DFT results

Formula & Space group & Case & Functional & Remark & Result & measured \\
\hline
orthorhombic perovskite LaGaO$_{3}$ & - & - & r²SCAN+D4 & - & bulk modulus 184 GPa & bulk modulus 172 GPa (isothermal equation of state from diffraction to 2.2 GPa) \\
K$_{2}$Mn(SO$_{4}$)$_{2}$·2H$_{2}$O & P$\bar{1}$ & - & PBE+U & in its own antiferromagnetic order & net magnetic moment μ 0.0 μ_B/atom & - \\
Pb$_{3}$Bi(PO$_{4}$)$_{3}$ & Cc & - & r²SCANh & - & length of lattice vector a 10.412 angstrom; lattice parameter b 14.701 angstrom; lattice parameter c 9.003 angstrom; β 125.27 deg & - \\
Ba2BiFeS5 & Pnma & - & BLYP & - & longitudinal elastic wave velocity 3.21 km s⁻¹; transverse sound velocity 1.85 km s⁻¹; T$_{Debye}$ 196 K & - \\
AgInTe2 & I-42d & - & HSEsol & - & calculated bandgap 1.0 eV & band gap 0.96 eV \\
Ir$_{2}$S$_{3}$ & Pbcn & - & PBE & - & volume 16 Å³ per atom & - \\
KV4O10 & Cmcm & - & PBE & in its own antiferromagnetic order & net magnetic moment μ 0.0 μ_B/atom & - \\
BiCdO2Cl & P21/m & on the r2SCAN+rVV10 structure & G0W0@HSE06 & - & calculated direct band gap 5.04 eV & - \\
L12 Pd$_{3}$Pb & - & - & PBE+D3 & - & E$_{f}$ -0.3 eV per atom & formation enthalpy -118 kJ/mol (give or take 0.032, by direct synthesis calorimetry) \\
Be$_{3}$Mn$_{4}$Si$_{3}$O$_{12}$S & P$\bar{4}$3n & - & revPBE+D3 & D3 may have made this false & G (polycrystalline average) 40.1 GPa; orientation-averaged Young's modulus 108 GPa; polycrystalline Poisson's ratio ν 0.344; elastic constant C$_{11}$ 155 GPa; elastic constant C$_{12}$ 95.3 GPa; elastic constant C$_{13}$ 95.3 GPa & - \\
pyrite-type PtSb2 & Pa-3 & - & MS2 & - & length of lattice vector a 6.464 angstrom & a = 6.44 Å \\
SrSn$_{2}$Se$_{4}$ & Fdd2 & - & BEEF-vdW & it relaxed far from the starting structure & E$_{f}$ -0.9 eV per atom & - \\
Bi$_{2}$Ge$_{3}$O$_{9}$ & P6$_{3}$/m & - & revPBE & - & G (polycrystalline average) 23.4 GPa; orientation-averaged Young's modulus 53.1 GPa; polycrystalline Poisson's ratio ν 0.136; elastic constant C$_{11}$ 67.5 GPa; elastic constant C$_{12}$ 1.3 GPa; elastic constant C$_{13}$ 9.5 GPa & - \\
chalcopyrite CdSiAs$_{2}$ & - & - & r2SCAN & - & E$_{f}$ -0.2 eV per atom & formation enthalpy -74.5 kJ/mol \\
β-SrCN$_{2}$ & - & - & OFR2 & - & volume 17 Å³ per atom & volume 17.12 Å³/atom (293 K, diffraction) \\
Pb$_{5}$Ge$_{3}$O$_{11}$ & P3 & - & revTPSS & - & bulk modulus 34 GPa & bulk modulus 39.51 GPa (trigonal, single crystal, 298 K, Hill average of single-crystal constants, adiabatic, ultrasonic pulse) \\
orthorhombic CrAs & - & - & PBE & - & G (polycrystalline average) 70.0 GPa; orientation-averaged Young's modulus 167 GPa; polycrystalline Poisson's ratio ν 0.192; elastic constant C$_{11}$ 173 GPa; elastic constant C$_{12}$ 63.5 GPa; elastic constant C$_{13}$ 59.9 GPa & - \\
KV$_{2}$O$_{4}$(IO$_{3}$)$_{3}$ & Ima2 & - & HSE06+D3 & - & volume 14 Å³ per atom & volume 15.30 Å³/atom (293 K, diffraction) \\
LiYF4 & I41/a & - & PBE0 & without LO-TO splitting & highest phonon wavenumber at q = 0 (without LO–TO splitting) 450 cm-1 & highest zone-centre phonon 447 cm⁻¹ (Raman) \\
CsYTe3O8 & R-3 & - & PBE0 & - & E$_{f}$ -1.7 eV per atom & - \\
Zr$_{2}$Co & I4/mcm & - & PBE0 & - & volume 19 Å³ per atom & volume 18.62 Å³/atom (diffraction) \\
D024 ZrPd3 & P63/mmc & - & HSE06 & - & length of lattice vector a 5.632 angstrom; lattice parameter c 9.270 angstrom & a = 5.612, c = 9.235 Å (DO24) \\
scheelite-type CaMoO$_{4}$ & - & - & PBE0 & - & static k value 11 & static permittivity 10.79 (scheelite, tetragonal, ceramic, microwave dielectric measurement) \\
Ti$_{3}$AlC$_{2}$ & P6$_{3}$/mmc & - & PBE0 & - & elastic constant C$_{33}$ 342 GPa; elastic constant C$_{44}$ 139 GPa; elastic constant C$_{66}$ 166 GPa & - \\